MgYGa (P-62m): calculated and measured properties

### Lattice constant a
| source | value | notes |
|---|---|---|
| LDA | 7.121 Å | calculated |
| PBEsol | 7.203 Å | calculated |
| lab | 7.269 Å | 293 K, diffraction |

### Volume
| source | value | notes |
|---|---|---|
| PBEsol | 21.9 Å³/atom | calculated |
| PBE | 22.71 Å³/atom | calculated |
| PET-OMAD-S (machine-learned potential) | 21.91 Å³/atom | calculated |
| r²SCAN+rVV10 | 22.29 Å³/atom | calculated |
| SevenNet-0 (machine-learned potential) | 22.81 Å³/atom | calculated |
| LDA | 21.16 Å³/atom | calculated |
| r²SCAN | 22.49 Å³/atom | calculated |
| lab | 22.47 Å³/atom | 293 K, diffraction |

### Lattice constant c
| source | value | notes |
|---|---|---|
| PBEsol | 4.387 Å | calculated |
| LDA | 4.338 Å | calculated |
| lab | 4.42 Å | 293 K, diffraction |